Computed values

AgGaS2 [R3m] was studied in HSEsol, where its theoretical energy band gap equals 1.58 eV. Experimentally, AgGaS2 (I-42d) has a band gap of 2.62 eV (298 K).
Within SCAN, CsCl-type VRu is found to have a mean atomic volume of 13.2 Å³/atom. In the lab, it shows a volume of 13.50 Å³/atom (diffraction).